As measured, SiO2 (P3221) has a volume of 13.03 Å³/atom (diffraction).
Q: What does PBE give for α-quartz SiO2?
A: The V/N is 13.4 Å3/atom.